Simulation summary

MgK2H3F (space group Immm), under an applied pressure of 1.5 GPa / DFT (r2SCAN) / calculated E_gap: 4.21 eV
TaCo2Si3 (space group P-4m2) / hybrid DFT (HSE06) (remark: without LO-TO splitting) / highest phonon wavenumber at q = 0 (without LO–TO splitting): 389 cm⁻¹
GaTi2 (space group P6_3/mmc) / rMS-RPBEl / formation energy per atom: -0.44 eV per atom [observed: formation enthalpy -117 kJ/mol (give or take 0.015, by high-temperature direct synthesis calorimetry)]
GaIn5Rh4Ru2 (space group I4mm) / PET-OMat-S (machine-learned potential) / S-wave velocity of the polycrystalline material: 2.417 km s⁻¹ / Debye temperature from elastic wave velocities: 316.8 K
ScYNa2Te4 (space group P2/m) / DFT (PBEsol) / V/N: 29.4 Å³ per atom
NbSc3N4 (space group Cmmm) / SevenNet-0 (machine-learned potential) (remark: without LO-TO splitting) / highest phonon wavenumber at q = 0 (without LO–TO splitting): 564 cm⁻¹
PtCu2Ni (space group P4/mmm) / DFT (r2SCAN) / bulk modulus B: 203 GPa
ZnCd6Te7 (space group R3m) / hybrid DFT (HSE06) / calculated E_gap: 1.51 eV
Ga3P2As (space group I-4m2) / DFT (r2SCAN) (remark: without LO-TO splitting) / highest phonon wavenumber at q = 0 (without LO–TO splitting): 372 cm⁻¹
SbRh3 (space group Pm-3m), ε_biax = -1.2% in the (001) plane / DFT-LDA / average DOS within approximately ±0.2 eV of the Fermi level: 0.597 states/eV per atom / Fermi-surface average of vF: 3.297 10⁵ m/s / E(ε) − E(0): 4.600 meV atom⁻¹ / average in-plane stress (tensile positive): -4.312 GPa
Mg4KAs3 (space group R-3m) / DFT (PBEsol) / conduction-band effective mass: 0.12 m0
PbHg2ZnSe4 (space group Pm) / BEEF-vdW (remark: doubtful: the gap is so narrow that the bands may be inverted) / conduction-band effective mass: 0.25 m0